Calculated properties

When CuPt-ordered Ga2PAs in R3m is calculated with GFN1-xTB (tight binding), the average volume per atom is 23.2 A^3/atom. We ran DFT-PBE on CFe3Mn3 in #227 and found that its lattice parameter a is 10.66 Å. When WMo7 in P2/m (+2.4% biaxial strain in the (100) plane) is calculated with DFT (LDA), the lattice parameter a is 2.646 Å, the cell parameter along the b axis is 9.038 Å, the c is 5.299 Å, the crystallographic density Dx is 11.40 g/cm³, the average nearest-neighbor distance is 2.646 Å and the smallest first-neighbour distance of tungsten is 2.646 Å. When Co3Ni2Si10 in #12 (-3% strain applied along the [010] axis) is calculated with DFT-PBE, the density of states within about 0.4 eV of the Fermi energy is 0.218 states/eV per atom, the strain energy is 7.304 meV/atom and the uniaxial stress (+ tensile, − compressive) is -5.881 GPa. We ran DFT-PBE on AlTaO4 in P-4m2 (remark: doubtful) and found that its electron effective mass is 0.83 mₑ. We ran DFT-r2SCAN on Ba2Ge4Ni5 in #12 (-0.8% (010) biaxial strain) and found that its average volume per atom is 18.9 A^3/atom. When Mg5Pb in #155 is calculated with EAM (force field), the average volume per atom is 23.7 A^3/atom. When LiYAgP2 in Pmmm is calculated with DFT-PBEsol, the average volume per atom is 16.7 A^3/atom. We ran DFT-PBEsol on AlGaO3 in #161 and found that its calculated direct gap Eg,dir is 3.972 eV. Measurements on AlGaO3 (alloy, R-3c) find a band gap of 6.45 eV (film, XPS energy-loss onset). When barium carbonate in #194 is calculated with HSE06@PBE, the calculated direct gap Eg,dir is 6.209 eV. We ran DFT-PBEsol on ordered Zr0.8Hf0.2O2 in #71 and found that its heat of formation is -3.48 eV/atom. When Ag2AsIPb in #156 (under biaxial strain of +1.5% in the (0001) plane, other dimensions fixed) is calculated with DFT-PBEsol, the strain energy is 3.471 meV/atom and the mean in-plane stress σ∥ (positive = tensile) is 1.357 GPa. We ran DFT-PBEsol on ordered CsCl0.5Br0.5 in #123 (remark: without LO-TO splitting) and found that its highest Γ-point phonon frequency is 122 cm^-1. We ran DFT-PBEsol on barium calcium tungstate in #225 (under biaxial strain of +1.6% in the (001) plane, other dimensions fixed) and found that its average nearest-neighbor distance is 2.181 Å, its smallest first-neighbour distance of calcium is 2.266 Å and its longest Ca–neighbour distance in the first coordination sphere is 2.318 Å. When Ge2O5SnZn in #156 is calculated with r²SCAN+rVV10, the stiffness matrix element C44 is 5.05 GPa and the νH is 0.362. When GeMoNi in #107 is calculated with MACE-MPA-0 (machine-learned potential) (remark: without LO-TO splitting), the highest Γ-point phonon frequency is 178 cm^-1. When Ta3W2 in #69 (-2% strain applied along the [100] axis) is calculated with DFT-PBEsol, the average volume per atom is 16.7 A^3/atom. When a sheet of PtS2Se2Sn (biaxially strained in plane by -1.2%) is calculated with GLLB-SC, the electron effective mass is 0.51 mₑ. When Ni7Ru in #229 is calculated with DFT-PBE, the density of states within about 0.2 eV of the Fermi energy is 1.660 states/eV per atom, the spin polarization around the Fermi energy is -28.13 % and the maximum spin magnetic moment on a single atom is 0.856 μ_B. When TiSiO4 in I-4 (+1% biaxial strain in the (110) plane) is calculated with rigid-ion Morse (force field), the strain energy is 1.094 meV/atom and the mean in-plane stress σ∥ (positive = tensile) is 0.874 GPa. We ran PBE+U on Co3EuNi2P3 in #63 and found that its net spin moment is 0.00 Bohr magnetons per atom. We ran DFT-PBE on As3Nb4P5Ta4 in #6 (+1.6% strain applied along the [100] axis) and found that its calculated Eg is 0.00 eV. We ran DFT-PBE on GeN2OSi in #4 (+2.4% (001) biaxial strain) and found that its average volume per atom is 13.6 A^3/atom. We ran DFT-PBEsol on otavite (cadmium carbonate) in #167 (+3% (0001) biaxial strain) and found that its strain along the (0001) plane normal is -4.443 %.